DFT results

Formula	Symmetry	System	Functional	Formation energy [eV per atom]	measured
hexagonal Ti2AlO (titanium aluminum oxide)	#194	-	r²SCAN	-1.60	-
Cr0.5Ni0.5B	#63	substitutionally disordered alloy	r²SCAN	-0.28	-
trigonal Nb3TeI3Cl4	#156	-	r2SCAN+rVV10	-1.13	-
hexagonal pentatitanium trisilicide	#193	-	r²SCAN	-0.80	formation enthalpy -579 kJ/mol, or -0.75 eV/atom (hexagonal)
Gd2Si0.5Ge0.5O5	P21/c	random alloy	r²SCAN	-3.33	-
cubic Ti3Zn2O8	-	-	r²SCAN	-2.82	-
(Ba0.9Ca0.1)2CuO3	#71	substitutionally disordered alloy	r²SCAN	-2.19	-
CuIn0.75Al0.25Te2	#122	substitutionally disordered alloy	r2SCAN+rVV10	-0.35	-
In0.111Al0.889Sb	F-43m	random alloy	r2SCAN+rVV10	-0.23	-
Nb3TeBr4Cl3	P3m1	-	r2SCAN+rVV10	-1.28	-
Co2Mn0.75Nb0.25Ga	#225	substitutionally disordered alloy	r²SCAN	-0.26	-
hexagonal Pu-Ga compound PuGa2	#191	-	r²SCAN	-0.54	formation enthalpy -189.9 kJ/mol, or -0.6562 eV/atom (solution calorimetry)
rhombohedral Ba-Mg-Ga compound Ba2MgGa	#160	-	r2SCAN+rVV10	-0.23	-
Sn0.238Ge0.762O2	P42/mnm	random alloy	r²SCAN	-1.79	-
La0.25Y0.75ScO3	#62	substitutionally disordered alloy	r²SCAN	-3.84	-
Bi3SbS6	P21/m	-	r2SCAN+rVV10	-0.39	-